Simulation summary

La₈Cu₂Ag (C2/m) / DFT (PBEsol) / volume 29 Å³ per atom
V₂Ta₃Nb₂C₇ (R3m) / r2SCAN meta-GGA / volume 11 Å³ per atom
Ga₄Al₃InAs₆Sb₂ (Cm) / HSE06 hybrid DFT / volume 25 Å³ per atom
PbCdSTe (R3m), P = 1 GPa / HSE06 hybrid DFT / volume 27 Å³ per atom
KCrOsO6 (P312) / r2SCAN meta-GGA / volume 15 Å³ per atom
lithium orthotantalate (Pm) / DFT (PBEsol) / volume 12 Å³ per atom; vs experiment: Li3TaO4 (C2/c): volume 9.43 Å³/atom (293 K, diffraction)
L12 Ni3Fe (Pm-3m) / DFT-LDA / volume 10 Å³ per atom; vs experiment: volume 11.14 Å³/atom (diffraction)
CsCl-type neptunium arsenide (Pm3̄m) / HSE06 hybrid DFT / volume 23 Å³ per atom; vs experiment: NpAs (Fm-3m): volume 24.67 Å³/atom (diffraction)
YCoRuGe₂ (I4̄m2) / r2SCAN meta-GGA / volume 17 Å³ per atom
In8P7Sb (P-4m2) / r2SCAN meta-GGA / volume 27 Å³ per atom
cadmium metavanadate (Amm2) / DFT (PBEsol) / volume 17 Å³ per atom; vs experiment: CdV2O6 (C2/m): volume 12.01 Å³/atom (diffraction)
In₂Ga₂PSb₃ (P3m1), -1.6% (0001) biaxial strain / optPBE-vdW / volume 31 Å³ per atom
Fe₂Pd₂Ni₃ (C2/m) / DFT (PBEsol) / volume 12 Å³ per atom
indium monotelluride (Fm3̄m), +1% uniaxial strain parallel to [110] / r2SCAN meta-GGA / volume 30 Å³ per atom; vs experiment: unstrained InTe (Fm-3m): volume 29.22 Å³/atom (diffraction)
Ba₂SrTlO (P4/mmm) / LAK / volume 33 Å³ per atom
SrPbSn₂O₆ (I4̄2m) / r2SCAN meta-GGA / volume 13 Å³ per atom